Computed values

Formula; Symmetry; System; experiment; Functional; Volume [Å³/atom]
ZrHfSr2O6; Fm-3m; at 3 GPa; -; MACE-MPA-0 (machine-learned potential); 14.2
GeSc2Se2Te2; Imm2; at 1 GPa; -; DFT-PBE; 26.1
HfFe2Si2; Pbcm; biaxially strained by -4.5% in the (100) plane; -; MACE-MPA-0 (machine-learned potential); 12.0
PbCsBr2Cl; P4/mmm; biaxially strained by -0.8% in the (100) plane; -; DFT-PBEsol; 38.4
NbZr2AlO8; I-4; -2% strain applied along the [001] axis; -; DFT-PBEsol; 10.4
hexagonal MgCsCl3; P6_3/mmc; biaxially strained by -1.2% in the (0001) plane; -; SevenNet-l3i5 (machine-learned potential); 29.3
cubic PbCsBr3; -; -; volume = 40.45 Å³/atom (diffraction); DFT-PBEsol; 40.5
ZrFe2SrO6; P4/mmm; -; -; DFT-PBEsol; 10.2
Cu4PbP10; R3m; -; -; DFT-PBEsol; 18.2
CrNiTe2; P-3m1; -; -; SevenNet-0 (machine-learned potential); 20.3
NaCl-type CdTe; -; -; CdTe (F-43m): volume = 34.01 Å³/atom (diffraction); rSCAN; 28.0
InGa2AlP4; Pm; -; -; DFT-PBEsol; 21.7
15R-ZnS; R3m; initial space group R3m, form 2; volume = 19.85 Å³/atom (15-layer polytype, diffraction); MACE-MPA-0 (machine-learned potential); 20.2
Ga2TeSe; R3m; -; -; PBE+D4; 26.8
LiFe2ZnAs2; P4mm; -; -; MACE-MPA-0 (machine-learned potential); 14.4
ZrV; Pm-3m; +2.4% strain applied along the [001] axis; -; MACE-MPA-0 (machine-learned potential); 18.7
Zr3HfO8; P-4m2; -; -; DFT-r2SCAN; 11.2
GaSr2SbO6; P4/mmm; -; -; optB88-vdW; 12.7
half-Heusler PdYSb; F-43m; -; -; revTPSS; 23.2
Al8Cu2PtRu; C222; biaxially strained by -2.25% in the (001) plane; -; DFT (LDA); 14.4
cubic perovskite HfSrO3; -; -; -; DFT (LDA); 13.4
InAlGe; P63/mmc; at 4 GPa; -; SevenNet-l3i5 (machine-learned potential); 19.6
NiCoRuSi6; P3m1; -; -; DFT-PBE; 13.8
RhIr3; C2/m; -; -; MACE-MPA-0 (machine-learned potential); 14.3
NiAs-type MnSb; P6_3/mmc; magnetic moments reversed on every other (10-10) plane; MnSb (P63/mmc): volume = 21.42 Å³/atom (diffraction); DFT-PBE; 19.5
PbSnSe2; R-3m; at 8 GPa; -; DFT-PBEsol; 24.4
AgCuIn2; Pmm2; at 4 GPa; -; DFT (LDA); 17.4
W3TaC2N2; Pmm2; biaxially strained by +2% in the (001) plane; -; DFT-PBEsol; 10.6
cubic perovskite SnPbO3; -; at 4 GPa; SnPbO3 (Fd-3m) at ambient pressure: volume = 15.39 Å³/atom (diffraction); DFT-r2SCAN; 13.3
AlGa3N4; Pm; biaxially strained by +2% in the (001) plane; -; DFT-PBEsol; 11.4
zinc-blende GaP; -; -1% strain applied along the [110] axis; unstrained GaP (F-43m): volume = 20.24 Å³/atom (diffraction); DFT-PBEsol; 20.0
alpha-Sn; Fd-3m; -; volume = 34.19 Å³/atom (diffraction); DFT-PBE; 36.8